According to LDA, CoMgNi₃O₈ (space group R3̄m) has a density of states within about 0.4 eV of the Fermi level of 0.690 states/eV per atom. At the r2SCAN level, AgAl₅Co₂Ni₂ (space group P2/m) shows a volume of 12.4 Å³ per atom. According to r2SCAN, As₃B₂In₂P (space group Cm) (+1.5% biaxial strain in the (010) plane, other dimensions held) has a mean distance to the nearest neighbour of 2.234 Å, a shortest distance from In to its first shell of neighbours of 2.525 Å and a longest distance from In to its first shell of neighbours of 2.654 Å. At the OFR2 level, antiperovskite Ca₃OSn shows a volume of 21.9 Å³ per atom. Experimentally, Ca3OSn (Pm-3m) has a volume of 22.59 Å³/atom (diffraction).